Calculated properties

With r²SCAN, we obtain for Sc2GeO5 [C2/c, no. 15] an average volume per atom of 13 Å3/atom. Experiment gives it a volume of 12.69 Å³/atom (diffraction).